NbTaSc<sub>2</sub>O<sub>8</sub> in Immm, no. 71
functional: HSE06
calculated band gap: 3.8 eV

HfWPd2Si2 in Pmn21
functional: HSE12
calculated band gap: 0.0 eV

NbIr4Al5 in P4/mmm, (110) surface, 6.3 Å film
functional: optB88-vdW
calculated band gap: 0.0 eV

Sn<sub>2</sub>VSe<sub>6</sub> in R-3, no. 148, freestanding sheet, 2 layers thick
functional: rev-vdW-DF2
calculated band gap: 0.0 eV

ordered Mg<sub>0.2</sub>Hg<sub>0.8</sub>Te in R3m, no. 160, (010) facet, 9.2 Å thin film
functional: AM05
calculated band gap: 1.2 eV

GaTaO4 in Pna21
functional: HSE06
calculated band gap: 4.8 eV
experimental value: GaTaO4 (P2/c): band gap 4.61 eV (powder, diffuse reflectance)

Cu<sub>8</sub>AuNi<sub>2</sub> in C2/m, no. 12, (001) facet, 16.5 Å thin film
functional: r²SCAN
calculated band gap: 0.0 eV

Cu<sub>3</sub>Ca<sub>2</sub>, slab cut parallel to the (10-10) plane, ~11 Å thick, outermost Ca replaced by Li
functional: HSE06
calculated band gap: 0.0 eV

ordered Pt<sub>3</sub>Ge<sub>1.5</sub>Si<sub>0.5</sub> in Amm2, no. 38, (010) facet, 7.0 Å thin film
functional: HSE03
calculated band gap: 0.0 eV

YAgSSe in P21
functional: RS-DDH
calculated band gap: 1.8 eV

cadmium pyroniobate in C2/m, no. 12
functional: HSE06
calculated band gap: 4.7 eV

AgZnCuY<sub>3</sub> in I4/mmm, no. 139
functional: r2SCAN+D3(BJ)
calculated band gap: 0.0 eV

CdRb<sub>2</sub>O<sub>2</sub> in Pbcn, no. 60
functional: HSEsol
calculated band gap: 2.6 eV

Zr3Ti2TaN6 in C2/m, (010) surface, 4.7 Å film
functional: PBEsol
calculated band gap: 0.0 eV

Ti4C2SnPb in P2/m
functional: PBEsol+DMFT
calculated band gap: 0.0 eV

Cd<sub>2</sub>BaCs<sub>2</sub>Se<sub>4</sub> in C2/m, no. 12
functional: r²SCAN
calculated band gap: 1.9 eV